Calculated properties

| Crystal | Symmetry | System | Method | Volume [Å³ per atom] | experiment |
|---|---|---|---|---|---|
| ordered Si0.5Ge0.5 | P3m1 | at 6 gigapascals | hybrid DFT (HSE06) | 20.1 | - |
| orthorhombic tridymite (SiO2) | C222_1 | biaxial ε_∥ = -0.5%, (001) plane | hybrid DFT (HSE06) | 15.3 | unstrained SiO2 (C2221): volume 15.08 Å³/atom (diffraction) |
| C | Fd-3m | biaxial ε_∥ = -1.5%, (110) plane | PET-OMat-S+D3(BJ) (machine-learned potential) | 5.5 | unstrained C (Fd-3m): volume 5.67 Å³/atom (303 K, diffraction) |
| Mo3Cu | P2/m | - | r²SCAN+SOC | 14.8 | - |